Calculated properties

r2SCAN run on Li2Ba2ThS5 in C2/m finished: calculated minimum vertical band gap = 2.517 eV
HSE06 run on Ru2RhAl3 in P4/mmm finished: density of states within about 0.4 eV of the Fermi energy = 0.410 states/eV per atom
r2SCAN+SOC run on AuAg2In in P4/mmm finished: density of states within about 0.4 eV of the Fermi energy = 0.308 states/eV per atom
HSE06 run on ZrMnPt2 in I4/mmm, (100) surface plane, 12.0 Å thick film finished: density of states within about 0.2 eV of the Fermi energy = 0.405 states/eV per atom, spin polarisation near the Fermi level = -18.70 %, largest local magnetic moment (spin contribution) = 4.696 μB
PBEsol run on Mg2ZnCdS4 in Cm finished: ρ_calc = 3.316 g/cm^3, average nearest-neighbor distance = 2.393 Å, cell length a = 13.22 Å, b-axis length = 3.970 Å, unit-cell edge length c = 6.872 Å, conventional-cell β = 100.1 degrees
OFR2 run on ordered Sn0.2Ge0.8 in I41/a, substitutional In on the Sn site, substituted fraction x = 1/6 (remark: doubtful: it includes the strain energy of another functional's geometry) finished: ΔE_sub = 0.30 eV
r2SCAN run on K2AgVSe4 in Fddd finished: cell length a = 5.986 Å, b-axis length = 13.45 Å, unit-cell edge length c = 23.17 Å, ρ_calc = 3.938 g/cm^3, average nearest-neighbor distance = 2.613 Å, shortest interatomic distance = 2.303 Å; vs expt.: a = 5.972, b = 13.302, c = 23.099 Å (diffraction, on the paper's own axes)
r2SCAN run on Pt3Pd3Ge2Si in P3, neutral Si-on-Ge antisite (3-fold site), 27-atom cell finished: density of states within about 0.4 eV of the Fermi energy = 0.190 states/eV per atom
PBEsol run on Mn5Si3-type Y5Si3, substitutional W on the Si site, substituted fraction x = 1/12 finished: density of states within about 0.4 eV of the Fermi energy = 0.709 states/eV per atom
HSE06 run on RhPt2Zn3 in P4/mmm (remark: doubtful: it includes the strain energy of another functional's geometry) finished: formation energy from the elements = -0.68 eV atom⁻¹
r2SCAN run on Hf5C4O in C2/m, substitutional B on the C site (site 1 of 2), substituted fraction x = 1/12 finished: density of states within about 0.4 eV of the Fermi energy = 0.189 states/eV per atom
r2SCAN run on MgY2S3 in I4/mmm, (110) surface plane, 10.7 Å thick film finished: WF = 2.29 eV